OFR2 run on CoPd [Pnma] finished: magnetic moment = 1.14 Bohr magnetons per atom [observed: CoPd (Fm-3m): saturation moment per atom = 1.16 μB (extrapolated to 0 K and infinite field, magnetic induction)]
PET-OMat-S (machine-learned potential) run on Au5In2 [Cccm] (remark: without LO-TO splitting) finished: highest optical phonon frequency at Γ = 150 1/cm
r2SCAN meta-GGA run on Ni3Cu4 [R3m, no. 160] finished: electronic density of states near the Fermi level (within about 0.2 eV) = 0.712 states/eV per atom, electron spin polarization in an energy window around E_F = -53.87 %, largest atomic spin magnetic moment = 0.732 μ_B
DD-PBE0 run on SrPbCl6 [R-3m, no. 166] finished: calculated band-gap energy = 2.94 eV
DFT (PBEsol) run on Rb2CaBr2I2 [I4/mmm, no. 139] finished: calculated band-gap energy = 3.83 eV
HSE06 hybrid DFT run on In2S3 [R-3c, no. 167], -0.75% uniaxial strain along [0001] finished: average transverse strain = 0.200 %
DFT (PBEsol) run on CrRhGa [P3m1, no. 156] (remark: doubtful) finished: electronic density of states near the Fermi level (within about 0.2 eV) = 0.584 states/eV per atom, electron spin polarization in an energy window around E_F = 63.90 %, G_H = 68.37 GPa, isotropic Young's modulus in the Voigt–Reuss–Hill (VRH) scheme = 182.3 GPa, elastic stiffness c11 = 286.3 GPa, elastic stiffness c12 = 148.6 GPa
DFT (PBEsol) run on WMo2Ni2 [I4mm, no. 107], -1.6% uniaxial strain along [001] finished: electronic density of states near the Fermi level (within about 0.2 eV) = 0.354 states/eV per atom, ΔE vs. the undeformed cell = 4.534 meV/atom, longitudinal stress in uniaxial tension (+) or compression (−) = -6.757 GPa
AM05 run on YAlCO [P63mc, no. 186] finished: enthalpy of formation = -1.61 eV per atom
HSE06 hybrid DFT run on ZrTa3C4 [Pm-3m, no. 221] finished: enthalpy of formation = -0.81 eV per atom
rVV10 run on C20Br14N4 [P-1, no. 2], at 3 GPa finished: volume = 16.6 Å3/atom
SevenNet-l3i5 (machine-learned potential) run on Hf3Ir4Si4 [Immm, no. 71] finished: lowest Γ-point phonon frequency excluding acoustic modes (imaginary reported as negative) = 35.31 1/cm
DFT (PBEsol) run on MgVGaO4 [Imma, no. 74] finished: magnetic moment = 0.28 Bohr magnetons per atom
r2SCAN meta-GGA run on TaNbInB [P-3m1, no. 164] finished: electronic density of states near the Fermi level (within about 0.2 eV) = 0.246 states/eV per atom, G_H = 98.27 GPa, isotropic Young's modulus in the Voigt–Reuss–Hill (VRH) scheme = 244.9 GPa, elastic stiffness c11 = 282.6 GPa, elastic stiffness c12 = 104.6 GPa, elastic stiffness c13 = 99.96 GPa
r2SCAN meta-GGA run on Mg4MnCd3S4Te4 [Cm, no. 8] finished: volume = 28.4 Å3/atom
DFT (PBEsol) run on HfZrMoTiO8 [P222], +0.8% uniaxial strain along [010] finished: magnetic moment = 0.17 Bohr magnetons per atom
MS2 run on Heusler TiCu2Al finished: volume = 13.2 Å3/atom [observed: volume = 13.66 Å³/atom (diffraction)]
DFT (PBEsol) run on Cu2MnSn [Fm-3m, no. 225], spins parallel finished: cell length a = 6.126 angstrom, theoretical density = 8.690 g/cm³, nearest-neighbor distance averaged over all atoms = 2.653 angstrom [observed: Cu2MnSn (L21 (Cu2AlMn type), Fm-3m): a = 6.161 Å (high-temperature form)]
SevenNet-l3i5 (machine-learned potential) run on Mn5Fe2Co3 [P4/mmm, no. 123], -2% biaxial strain in the (100) plane finished: volume = 10.5 Å3/atom
HSE06 hybrid DFT run on AuGaGeSe4 [I-4, no. 82] finished: calculated band-gap energy = 1.65 eV
r2SCAN meta-GGA run on Hg3ZnTe4 [Pmm2, no. 25] finished: volume = 33.7 Å3/atom
r2SCANh run on Y2InGaAl3N7 [Cm, no. 8] finished: calculated minimum direct band gap = 2.977 eV
AM05 run on TiCo4Al3 [I4/mmm, no. 139], at 12 GPa finished: magnetic moment = 0.01 Bohr magnetons per atom
HSE06 hybrid DFT run on Y3Cu4Ge4 [Immm, no. 71], +1.5% uniaxial strain along [001] finished: volume = 17.9 Å3/atom